DFT results

Within rVV10, B$_2$NP in P$\bar{3}$m1 (at 2 GPa) is found to have a lattice parameter a of 2.629 Å, a c of 14.09 Å, a mass density of 2.623 g/cm^3, an average nearest-neighbor distance of 1.661 Å, a minimum first-shell distance around N of 1.518 Å and a longest N–X distance (X = first-shell neighbor) of 1.518 Å.
Within DFT-PBE, lanthanum silver tantalum oxide (LaAgTa$_2$O$_7$) in I$\bar{4}$m2 (+2% uniaxial strain along [110]) is found to have an energy difference ΔE with respect to the unstrained lattice of 2.760 meV per atom and an axial stress under uniaxial loading (tensile positive) of 3.088 GPa.
A sheet of FeS was studied in DFT-PBEsol, where its lowest zone-center optical phonon frequency (negative if imaginary) equals 254.6 1/cm.
In experiments on unstrained YIr2 (Fd-3m), the volume is 17.58 Å³/atom (diffraction). cubic Laves phase YIr$_2$ (+1% biaxial strain in the (001) plane) was studied in PET-MAD-S 1.6 (machine-learned potential), where its average volume per atom equals 18 Å3/atom.
Within PET-OMAD-S (machine-learned potential), Li2Ge5 in P4/mbm is found to have an average volume per atom of 16 Å3/atom.
Within SevenNet-l3i5 (machine-learned potential), scandium indium aluminum nitride (Sc$_3$InAl$_2$N$_6$) in Cm (remark: without LO-TO splitting) is found to have an ω$_{max}$(Γ) of 693 1/cm.
Within PET-MAD-S 1.6 (machine-learned potential), a sheet of PtSe2 (+1.5% biaxial strain in its plane) is found to have a lowest zone-center optical phonon frequency (negative if imaginary) of 160.8 1/cm.
Within HSE06@PBE, potassium zinc phosphide (K$_4$ZnP$_2$) in R$\bar{3}$m (+1% biaxial strain in the (0001) plane) is found to have a calculated bandgap of 1.6 eV.
Within PBE0@PBE, LiHNb$_2$O$_6$ in R3 (at 6 GPa) is found to have a calculated minimum direct energy gap of 5.787 eV.
Within SevenNet-l3i5+D3(BJ) (machine-learned potential), zinc tin oxide (ZnSnO$_2$) in I4mm is found to have an average volume per atom of 16 Å3/atom.
Within DFT-PBEsol, lutetium zinc sulfide (Lu$_2$ZnS$_4$) in Fd$\bar{3}$m (remark: without LO-TO splitting) is found to have an ω$_{max}$(Γ) of 352 1/cm.
As measured, unstrained Ba3SrNb2O9 (P63/mmc) has a volume of 16.33 Å³/atom (diffraction). barium strontium niobium oxide (Ba$_3$SrNb$_2$O$_9$) in P6$_3$/mmc (+1.5% uniaxial strain along [1-100]) was studied in DFT-PBEsol, where its average volume per atom equals 17 Å3/atom.